Calculated properties

## tetragonal ZrGa3 [I4/mmm, no. 139]
PBE+D2 results
electronic density of states near the Fermi level (within about 0.2 eV): 0.291 states/eV per atom
mean magnitude of the group velocity on the Fermi surface: 7.189 10⁵ m/s

## monoclinic Ni3In2Bi2 [C2/m, no. 12]
PBE results
electronic density of states near the Fermi level (within about 0.2 eV): 0.542 states/eV per atom

## FeGe2 [I4/mcm]
r2SCAN results
remark: not the ground state
electronic density of states near the Fermi level (within about 0.2 eV): 0.362 states/eV per atom
spin polarization near the Fermi level: -3.72 %
maximum atom-resolved spin moment: 1.699 μB
experiment: ordered moment = 1.2 μB (tetragonal Al2Cu type, for Fe)

## HfTe2 [P-3m1], sheet, 4 layers
vdW-DF-cx results
electronic density of states near the Fermi level (within about 0.2 eV): 0.289 states/eV per atom

## PtAl, (110) film, about 13 Å thick, with Mn for the outermost Al
PBE results
electronic density of states near the Fermi level (within about 0.2 eV): 0.481 states/eV per atom
spin polarization near the Fermi level: -5.03 %
maximum atom-resolved spin moment: 4.319 μB

## (11-20) trigonal BaSrGa3Al surface [P3m1, no. 156], film thickness 6.6 Å
PBEsol results
electronic density of states near the Fermi level (within about 0.2 eV): 0.686 states/eV per atom

## (100) tetragonal La2Sb surface [I4/mmm, no. 139], film thickness 9.3 Å
PBE results
electronic density of states near the Fermi level (within about 0.2 eV): 1.416 states/eV per atom

## (11-20) rhombohedral NiSnAs2 surface [R3m, no. 160], film thickness 8.0 Å
PBE results
electronic density of states near the Fermi level (within about 0.2 eV): 0.552 states/eV per atom

## cubic Ag3Pd [Pm-3m, no. 221]
PBE results
remark: doubtful
electronic density of states near the Fermi level (within about 0.2 eV): 0.273 states/eV per atom

## MoRuAl4 [Cmmm], (100) surface, 4.5 Å film
vdW-DF-cx results
electronic density of states near the Fermi level (within about 0.2 eV): 0.925 states/eV per atom

## AlGaP2 [Pmmn], (001) surface, 14.4 Å film
LDA results
electronic density of states near the Fermi level (within about 0.2 eV): 0.374 states/eV per atom

## (11-20) theta-tantalum nitride surface [P-6m2, no. 187], film thickness 7.3 Å
PBEsol results
electronic density of states near the Fermi level (within about 0.2 eV): 0.532 states/eV per atom